Within r²SCAN, Pb$_{2}$Y$_{2}$ZnW$_{2}$O$_{12}$ (R-3) is found to have a hole eff. mass (directional harmonic avg.) of 0.994 mₑ.
PtCoSi4 (R-3m) was studied in r²SCAN, where its formation energy from the elements equals -0.4 eV per atom.
Within r²SCAN, Hf$_{2}$Ti$_{2}$IrCu (P4/mmm) (-2.4% (001) biaxial strain) is found to have a cell volume per atom of 17 Å3/atom.
Ruddlesden-Popper strontium orthostannate (I4/mmm) (under 6 GPa) was studied in r²SCANh, where its calculated electronic band gap equals 4.9 eV. Experimentally, Sr2SnO4 (Cmce) at ambient pressure has an optical gap of 4.6 eV (roughly, at an unstated temperature, by optical absorption).
Within vdW-DF-cx, CaIrPb2 (Cmcm) (+1% biaxial strain in the (001) plane) is found to have a N(E) within ~0.2 eV of E$_{F}$ of 0.518 states/eV per atom.
Within GGA-PBEsol, NaTaO$_{2}$ (R3m) is found to have a K$_{0}$ of 162 GPa.
LaSn$_{2}$BiO$_{6}$ (R-3) (+0.5% uniaxial deformation along [11-20]) was studied in r²SCAN, where its cell volume per atom equals 17 Å3/atom.
Within r²SCAN, Bi2O2Se (I4/mmm) is found to have a hole eff. mass (directional harmonic avg.) of 0.514 mₑ. When it is measured, the hole mass is 0.3 m_e (single crystal, transverse, ARPES).
Within PET-MAD-S 1.6 (machine-learned potential), Pd$_{4}$Cu$_{3}$Pb (I4/mmm) (remark: without LO-TO splitting) is found to have a highest-frequency Γ mode without LO–TO splitting of 207 1/cm.
Within TM, Hf$_{3}$S$_{5}$Te (P3m1) (remark: doubtful: it includes the strain energy of another functional's geometry) is found to have a formation energy from the elements of -1.5 eV per atom.
LiRhCo$_{2}$C (P4/mmm) was studied in mBEEF, where its N(E) within ~0.2 eV of E$_{F}$ equals 0.902 states/eV per atom, its spin polarisation in the vicinity of the Fermi level equals -66.02 % and its largest single-site spin moment (m$_{max}$) equals 1.229 μ_B.
full-Heusler MnCo$_{2}$Si (+1% (111) biaxial strain) was studied in PBEsol+DMFT, where its maximum dynamically screened moment of a d shell in the paramagnetic state equals 3.307 μ_B and its largest equal-time local magnetic moment of any d shell equals 3.506 μ_B.
Rb$_{2}$PbSn$_{2}$Se$_{4}$ (C2/m) was studied in r²SCAN (remark: doubtful), where its hole eff. mass (directional harmonic avg.) equals 0.582 mₑ.
Within GGA-PBEsol, Fe4Ge (I4/m) (spins 120° spiral) is found to have a mean nearest-neighbour (NN) spacing of 2.437 Å.
Sr$_{4}$InSi$_{3}$ (Pmm2) was studied in r²SCAN, where its formation energy from the elements equals -0.5 eV per atom.
FeSO4 (C2/c) was studied in PBEsol+DMFT, where its calculated electronic band gap equals 3.8 eV.
BeCdSnO$_{4}$ (I-4) was studied in r²SCAN, where its elastic tensor component C$_{33}$ equals 90.75 GPa, its elastic tensor component C$_{44}$ equals 37.51 GPa, its Poisson's ratio (Hill) equals 0.329, its longitudinal sound velocity v$_{l}$ (polycrystalline) equals 5.136 km s⁻¹, its polycrystalline transverse sound velocity equals 2.592 km s⁻¹ and its elastic Debye temperature θ$_{D}$ equals 363.9 K.
Within GGA-PBEsol, Cd2Ga2Sn3 (P-1) (P-1 order with 50% unlike pairs) is found to have a cell volume per atom of 24 Å3/atom.
Within GGA-PBEsol, Hf4Fe3Co (P4/mmm) is found to have an elastic tensor component C$_{13}$ of 130.8 GPa, an elastic tensor component C$_{33}$ of 259.6 GPa, an elastic tensor component C$_{44}$ of 64.83 GPa, a largest single-site spin moment (m$_{max}$) of 0.343 μ_B, a Poisson's ratio (Hill) of 0.327 and a longitudinal sound velocity v$_{l}$ (polycrystalline) of 4.589 km s⁻¹.
Co2NiAl5 (I4mm) (-1.2% uniaxial strain along [100]) was studied in r²SCAN, where its N(E) within ~0.2 eV of E$_{F}$ equals 0.531 states/eV per atom, its E(ε) − E(0) equals 0.498 meV/atom and its tension-positive uniaxial stress equals -0.927 GPa.
Pt$_{2}$Ag$_{5}$Au$_{5}$ (Pmmm) (+1% uniaxial deformation along [010]) was studied in MS-B86bl, where its N(E) within ~0.4 eV of E$_{F}$ equals 0.387 states/eV per atom.
tetragonal lead titanium oxide was studied in TASK, where its hole eff. mass (directional harmonic avg.) equals 0.626 mₑ.
ZnO (F-43m) (+2.25% shear strain between [110] and [001]) was studied in DD-RSH-CAM (remark: doubtful: differences from other cells or methods may come from unequal k-meshes, smearings or other settings), where its calculated electronic band gap equals 3.2 eV. In experiments on unstrained ZnO (zinc blende, F-43m), the band gap is 3.27 eV.
fergusonite yttrium niobate (C2/c) (-0.75% (010) biaxial strain) was studied in r²SCAN, where its E(ε) − E(0) equals 1.735 meV/atom and its average in-plane normal stress (+ tensile, − compressive) equals -2.670 GPa.